DFT results

formula  space group  case  method  remark  result  lab value
ordered Mg0.25Zn0.75O  P-43m  -  rSCAN  -  theoretical smallest direct gap 1.843 eV  Mg0.25Zn0.75O (alloy, wurtzite, P63mc): band gap 3.8 eV (film, 300 K, optical absorption)
wulfenite (PbMoO4)  I41/a  -  PET-MAD-S 1.6 (machine-learned potential)  -  volume 14.9 Å³/atom  volume 14.88 Å³/atom (diffraction)
TaNb2  C2/m  under uniaxial strain of +1.5% in the [100] direction, other dimensions fixed  DFT (r2SCAN)  -  lowest optical phonon at the zone centre (negative if imaginary) 142.5 cm⁻¹  -
LaSbO4  I41/a  -  MS-B86bl  -  formation energy -2.23 eV/atom  -
GaSF  R3m  -  DFT (LDA)  -  theoretical smallest direct gap 3.089 eV  -
Al2Ag2La  I4/mmm  at 6 gigapascals  hybrid DFT (HSE06)  -  density of states within about 0.2 eV of the Fermi level 0.426 states/eV per atom  -
SnNa2F6  P-31m  -  hybrid DFT (HSE06)  -  theoretical band gap 7.73 eV  -
In2Al3Sb5  R3m  -  PET-MAD-S 1.6 (machine-learned potential)  -  volume 31.6 Å³/atom  -
Pb6PtPdSr2  Amm2  -  DFT (r2SCAN)  -  theoretical band gap 0.00 eV  -
NiIr2Ba  R3m  -  r2SCAN+rVV10  -  formation energy -0.13 eV/atom  -
ZnTeO4  P2/c  ε_biax = +1.2% in the (010) plane  hybrid DFT (HSE06)  -  volume 11.4 Å³/atom  -
CsInBr3  Imm2  -3% biaxial strain in the (001) plane  SG4  -  theoretical band gap 2.63 eV  -
wurtzite ZnTe  -  -  DFT (r2SCAN)  -  density 5.606 g/cm³; mean distance to the nearest neighbour 2.647 Å; lattice constant a 4.313 Å; lattice constant c 7.095 Å; shortest distance from Zn to another atom 2.647 Å  a = 4.27, c = 6.99 Å (diffraction); ZnTe (F-43m): density 5.72 g/cm³
SrMoO4  R-3m  on the lattice of SrUO4  DFT (r2SCAN)  -  theoretical band gap 0.62 eV  -
V2ZnO6  C2  [010]–[001] shear strain: +1.8%  hybrid DFT (HSE06)  -  theoretical band gap 4.11 eV  unstrained V2ZnO6 (C2/m): band gap 2.09 eV (powder, diffuse reflectance)
Ga3Zn3Te2SeI3  P31m  -  rVV10  without LO-TO splitting  highest zone-center phonon 266 cm-1  -
KCsTe  F-43m  -  PBEsol+SOC  -  hole mass (harmonic mean over directions) 2.135 m_e  -
ordered Al0.5In0.5P0.25As0.75  C2/m  -  DFT (PBEsol)  -  density of states within about 0.4 eV of the Fermi level 0.416 states/eV per atom; highest zone-centre vibration of the computed cell 260.6 cm⁻¹; energy of mixing from In4PAs3 and Al4PAs3 in the C2/m structure 23.21 meV/atom  -
ordered Mg0.5Zn0.5Se0.75Te0.25  R3m  -  PET-OMAD-S (machine-learned potential)  without LO-TO splitting  highest zone-center phonon 303 cm-1  -
La2Ni2O3N  Fmmm  -  MACE-MPA-0 (machine-learned potential)  -  volume 13.6 Å³/atom  -
LaK2RbCl6  R3  +4.5% [0001] uniaxial strain  DFT (r2SCAN)  -  energy relative to the unstrained cell 2.174 meV/atom; uniaxial stress, positive in tension 0.445 GPa  -
KSbTe2  C2/c  -  DFT (PBEsol)  -  volume 38.3 Å³/atom  -
ordered Zn0.5Cd0.5O  P4/mmm  -  r2SCAN+D4  -  density of states within about 0.2 eV of the Fermi level 0.052 states/eV per atom  -
MgScIrNi  F-43m  -  hybrid DFT (HSE06)  -  theoretical band gap 0.00 eV  -